Computed values

PET-MAD-S 1.6 (machine-learned potential) gives rhombohedral lutetium scandium nitride Lu₃Sc₂N₅ (space group R3̄m, #166) a compression modulus of 176 GPa.
WC gives cubic ordered Mg₂Si₀.₇₅Ge₀.₂₅ (space group Pm3̄m, #221) a compression modulus of 58 GPa.
PBE predicts that tetragonal ordered In₀.₂₅Ga₀.₂₅Al₀.₅Sb (space group P4̄m2, #115) has a compression modulus of 45 GPa.
PBE predicts that rhombohedral ordered Mg₀.₅Zn₀.₅GeO₃ (space group R3, #146) has a compression modulus of 158 GPa.
SevenNet-l3i5 (machine-learned potential) predicts that Be2Zn2Se3Te (space group Pmm2) has a compression modulus of 60 GPa.
PBE+D4 predicts that AlIn3P4 (space group P-43m) has a compression modulus of 71 GPa.
PET-OMat-S (machine-learned potential) predicts that TiCo6Si2Ge4 (space group P-6m2) has a compression modulus of 180 GPa.
SevenNet-l3i5+D3(BJ) (machine-learned potential) predicts that orthorhombic ordered Mg₀.₇₅Zn₀.₂₅F₂ (space group Immm, #71) has a compression modulus of 96 GPa.
PBEsol predicts that tetragonal ordered Sn₀.₅Si₀.₅O₂ (space group I4₁md, #109) has a compression modulus of 216 GPa.
PBE+D4 gives cubic indium phosphide (space group F4̄3m, #216) a compression modulus of 66 GPa. In the lab, it shows a bulk modulus of 72.5 GPa.
PBEsol gives cubic ordered Al₀.₂₅Ga₀.₇₅N (space group P4̄3m, #215) a compression modulus of 192 GPa.
PET-MAD-S 1.6 (machine-learned potential) predicts that orthorhombic intermetallic ThPd (space group Pnma, #62) has a compression modulus of 103 GPa.
PET-MAD-S 1.6 (machine-learned potential) predicts that V2N (space group I41/amd) has a compression modulus of 241 GPa.
PET-MAD-S 1.6 (machine-learned potential) predicts that Y2Al3As2 (space group C2/m) has a compression modulus of 76 GPa.
PBEsol gives tetragonal hafnium tantalum carbide HfTa₂C₃ (space group I4/mmm, #139) a compression modulus of 315 GPa.
PET-OMAD-S (machine-learned potential) predicts that SnPbGe2Bi4Te10 (space group P1) has a compression modulus of 30 GPa.
SevenNet-l3i5 (machine-learned potential) predicts that monoclinic Sc₂SiGeO₇ (space group Cm, #8) has a compression modulus of 147 GPa.
GFN1-xTB (tight binding) predicts that orthorhombic Al₃P₂As (space group C222, #21) has a compression modulus of 69 GPa.
LDA gives cubic ordered Ba₀.₇₅Sr₀.₂₅F₂ (space group Pm3̄m, #221) a compression modulus of 79 GPa.
PBEsol predicts that trigonal ordered Hg₀.₅Zn₀.₅S (space group P3m1, #156) has a compression modulus of 66 GPa.
MACE-MPA-0 (machine-learned potential) predicts that Y3As2P (space group Immm) has a compression modulus of 80 GPa.
PBE gives tetragonal NbN (niobium nitride) (space group I4₁md, #109) a compression modulus of 313 GPa. Measurements on NbN (hexagonal epsilon-NbN, P63/mmc) find a bulk modulus of 373.3 GPa (ceramic, 300 K, ultrasonic interferometry).
rVV10 predicts that triclinic PdPtSe₄O₁₀ (space group P1̄, #2) has a compression modulus of 28 GPa.
GFN1-xTB (tight binding) predicts that trigonal In₆N₅P (space group P3m1, #156) has a compression modulus of 71 GPa.
PBEsol predicts that rhombohedral yttrium scandium aluminum oxide Y₂ScAlO₆ (space group R3, #146) has a compression modulus of 154 GPa.
GFN1-xTB (tight binding) gives zinc blende Si₀.₅Ge₀.₅ a compression modulus of 76 GPa.
LDA gives tetragonal titanium cobalt nickel silicide TiCoNiSi₆ (space group I4mm, #107) a compression modulus of 164 GPa.
PET-OMat-S (machine-learned potential) gives PtPd5Si3 (space group Amm2) a compression modulus of 178 GPa.
PET-MAD-S 1.6 (machine-learned potential) predicts that monoclinic ordered Cs₀.₂₅Rb₀.₇₅BaI₃ (space group Pm, #6) has a compression modulus of 12 GPa.
PET-OMat-S (machine-learned potential) gives Fe6Co4NiPt (space group C2/m) a compression modulus of 170 GPa.
PBE+D3(BJ) predicts that monoclinic ordered Sb₂S₁.₅Se₁.₅ (space group P2₁/m, #11) has a compression modulus of 32 GPa.
MACE-MPA-0 (machine-learned potential) gives MgZnCd2O4 (space group Amm2) a compression modulus of 96 GPa.